compound, symmetry, experimental value, method, remark, result
Ho2CuS2O14Te2, "P-1, #2", -, r²SCAN, -, largest phonon frequency in the Brillouin zone 1247 cm⁻¹; maximum ω_LO(Γ) 1247 cm⁻¹; first moment of the normalized phonon density of states 425 cm⁻¹; Debye temp. (from avg. phonon frequency) 816 K; max. phononic bandgap width 215 cm⁻¹; phonon zero-point energy E_ZP 79.1 meV atom⁻¹
BaAsF5, "Pbcm, #57", -, r²SCAN, -, largest phonon frequency in the Brillouin zone 597 cm⁻¹; maximum ω_LO(Γ) 597 cm⁻¹; first moment of the normalized phonon density of states 228 cm⁻¹; Debye temp. (from avg. phonon frequency) 437 K; max. phononic bandgap width 86 cm⁻¹; phonon zero-point energy E_ZP 42.3 meV atom⁻¹
conichalcite calcium copper arsenate hydroxide, -, -, r²SCAN, -, largest phonon frequency in the Brillouin zone 3333 cm⁻¹; maximum ω_LO(Γ) 3333 cm⁻¹; first moment of the normalized phonon density of states 519 cm⁻¹; Debye temp. (from avg. phonon frequency) 995 K; max. phononic bandgap width 2179 cm⁻¹; phonon zero-point energy E_ZP 96.5 meV atom⁻¹
Fe2YBa3O9, "P3m1, #156", -, r2SCAN+U, -, largest phonon frequency in the Brillouin zone 771 cm⁻¹; first moment of the normalized phonon density of states 297 cm⁻¹; Debye temp. (from avg. phonon frequency) 570 K; max. phononic bandgap width 12 cm⁻¹; phonon zero-point energy E_ZP 55.3 meV atom⁻¹; specific heat c_v at 298 K 0.405 kJ/(kg K)
MgPdRh2O6, Cmmm, -, r²SCAN, "has imaginary modes; may be too low, without LO-TO splitting", largest phonon frequency in the Brillouin zone 756 cm⁻¹
chalcopyrite zinc tin diarsenide, -, Debye temperature = 271.1 K (extrapolated to 0 K), r2SCAN+rVV10, -, largest phonon frequency in the Brillouin zone 253 cm⁻¹; maximum ω_LO(Γ) 253 cm⁻¹; first moment of the normalized phonon density of states 159 cm⁻¹; Debye temp. (from avg. phonon frequency) 305 K; max. phononic bandgap width 0 cm⁻¹; phonon zero-point energy E_ZP 29.6 meV atom⁻¹
CrRb3Cl6, "R-3c, #167", -, r2SCAN+U+rVV10, -, largest phonon frequency in the Brillouin zone 332 cm⁻¹; maximum ω_LO(Γ) 332 cm⁻¹; first moment of the normalized phonon density of states 145 cm⁻¹; Debye temp. (from avg. phonon frequency) 278 K; max. phononic bandgap width 48 cm⁻¹; phonon zero-point energy E_ZP 27.0 meV atom⁻¹
Cr2MgF12, "P-1, #2", -, r2SCAN+U+rVV10, -, largest phonon frequency in the Brillouin zone 801 cm⁻¹; maximum ω_LO(Γ) 801 cm⁻¹; first moment of the normalized phonon density of states 338 cm⁻¹; Debye temp. (from avg. phonon frequency) 649 K; max. phononic bandgap width 37 cm⁻¹; phonon zero-point energy E_ZP 62.9 meV atom⁻¹
Ga2MnF6, "C2/c, #15", -, r2SCAN+U, -, largest phonon frequency in the Brillouin zone 634 cm⁻¹; maximum ω_LO(Γ) 631 cm⁻¹; first moment of the normalized phonon density of states 259 cm⁻¹; Debye temp. (from avg. phonon frequency) 496 K; max. phononic bandgap width 128 cm⁻¹; phonon zero-point energy E_ZP 48.1 meV atom⁻¹
pseudolyonsite (copper(II) orthovanadate), -, -, r²SCAN, -, largest phonon frequency in the Brillouin zone 932 cm⁻¹; maximum ω_LO(Γ) 932 cm⁻¹; first moment of the normalized phonon density of states 379 cm⁻¹; Debye temp. (from avg. phonon frequency) 727 K; max. phononic bandgap width 150 cm⁻¹; phonon zero-point energy E_ZP 70.5 meV atom⁻¹
NbRhSi, Pnma, -, r²SCAN, "may be too low, without LO-TO splitting", largest phonon frequency in the Brillouin zone 417 cm⁻¹
AlSb (aluminium antimonide), -, "zone-centre LO phonon = 340 cm⁻¹ (zincblende), Debye temperature = 292 K (zincblende, 300 K)", r2SCAN+rVV10, -, largest phonon frequency in the Brillouin zone 346 cm⁻¹; maximum ω_LO(Γ) 337 cm⁻¹; first moment of the normalized phonon density of states 200 cm⁻¹; Debye temp. (from avg. phonon frequency) 383 K; max. phononic bandgap width 136 cm⁻¹; phonon zero-point energy E_ZP 37.1 meV atom⁻¹
LiB6C, Amm2, -, r²SCAN, -, largest phonon frequency in the Brillouin zone 1508 cm⁻¹; first moment of the normalized phonon density of states 702 cm⁻¹; Debye temp. (from avg. phonon frequency) 1346 K; max. phononic bandgap width 283 cm⁻¹; phonon zero-point energy E_ZP 130.5 meV atom⁻¹; specific heat c_v at 298 K 1.07 kJ/(kg K)
Ni2SrGe2, "I4/mmm, #139", "Debye temperature = 274 K (ThCr2Si2-type body-centered tetragonal, ceramic, calorimetric, thermal relaxation calorimetry)", r²SCAN, -, largest phonon frequency in the Brillouin zone 250 cm⁻¹; first moment of the normalized phonon density of states 153 cm⁻¹; Debye temp. (from avg. phonon frequency) 293 K; max. phononic bandgap width 0 cm⁻¹; phonon zero-point energy E_ZP 28.4 meV atom⁻¹; specific heat c_v at 298 K 0.338 kJ/(kg K)
TiNaCsO3, "Cmcm, #63", -, r²SCAN, -, largest phonon frequency in the Brillouin zone 847 cm⁻¹; maximum ω_LO(Γ) 847 cm⁻¹; first moment of the normalized phonon density of states 301 cm⁻¹; Debye temp. (from avg. phonon frequency) 578 K; max. phononic bandgap width 111 cm⁻¹; phonon zero-point energy E_ZP 56.0 meV atom⁻¹
RuCuF7, "Imma, #74", -, r²SCAN, -, largest phonon frequency in the Brillouin zone 740 cm⁻¹; maximum ω_LO(Γ) 740 cm⁻¹; first moment of the normalized phonon density of states 298 cm⁻¹; Debye temp. (from avg. phonon frequency) 571 K; max. phononic bandgap width 87 cm⁻¹; phonon zero-point energy E_ZP 55.4 meV atom⁻¹
GaO, Imm2, -, r²SCAN, -, largest phonon frequency in the Brillouin zone 732 cm⁻¹; maximum ω_LO(Γ) 722 cm⁻¹; first moment of the normalized phonon density of states 341 cm⁻¹; Debye temp. (from avg. phonon frequency) 654 K; max. phononic bandgap width 122 cm⁻¹; phonon zero-point energy E_ZP 63.4 meV atom⁻¹
MgCN2 (magnesium carbodiimide), "I-42d, #122", -, r²SCAN, -, largest phonon frequency in the Brillouin zone 2250 cm⁻¹; maximum ω_LO(Γ) 2250 cm⁻¹; first moment of the normalized phonon density of states 593 cm⁻¹; Debye temp. (from avg. phonon frequency) 1139 K; max. phononic bandgap width 729 cm⁻¹; phonon zero-point energy E_ZP 110.4 meV atom⁻¹
FeCuAg2F7, "C2/c, #15", -, r2SCAN+U, -, largest phonon frequency in the Brillouin zone 584 cm⁻¹; first moment of the normalized phonon density of states 229 cm⁻¹; Debye temp. (from avg. phonon frequency) 439 K; max. phononic bandgap width 14 cm⁻¹; phonon zero-point energy E_ZP 42.5 meV atom⁻¹; specific heat c_v at 298 K 0.515 kJ/(kg K)
Ga4MnMgSe8, "C2, #5", -, r2SCAN+rVV10, -, largest phonon frequency in the Brillouin zone 308 cm⁻¹; maximum ω_LO(Γ) 308 cm⁻¹; first moment of the normalized phonon density of states 166 cm⁻¹; Debye temp. (from avg. phonon frequency) 318 K; max. phononic bandgap width 14 cm⁻¹; phonon zero-point energy E_ZP 30.8 meV atom⁻¹
Lu2CaO4, "Cmcm, #63", -, r²SCAN, -, largest phonon frequency in the Brillouin zone 628 cm⁻¹; maximum ω_LO(Γ) 628 cm⁻¹; first moment of the normalized phonon density of states 298 cm⁻¹; Debye temp. (from avg. phonon frequency) 572 K; max. phononic bandgap width 0 cm⁻¹; phonon zero-point energy E_ZP 55.4 meV atom⁻¹
α-titanium nitride iodide, -, -, r2SCAN+rVV10, "may be too low, without LO-TO splitting", largest phonon frequency in the Brillouin zone 779 cm⁻¹
LiSr2Be(B2O5)(BO3), P21/c, -, r²SCAN, -, largest phonon frequency in the Brillouin zone 1498 cm⁻¹; maximum ω_LO(Γ) 1498 cm⁻¹; first moment of the normalized phonon density of states 542 cm⁻¹; Debye temp. (from avg. phonon frequency) 1041 K; max. phononic bandgap width 134 cm⁻¹; phonon zero-point energy E_ZP 100.9 meV atom⁻¹
Ag4K2S3, "C2/m, #12", -, r²SCAN, -, largest phonon frequency in the Brillouin zone 290 cm⁻¹; maximum ω_LO(Γ) 268 cm⁻¹; first moment of the normalized phonon density of states 123 cm⁻¹; Debye temp. (from avg. phonon frequency) 236 K; max. phononic bandgap width 0 cm⁻¹; phonon zero-point energy E_ZP 22.8 meV atom⁻¹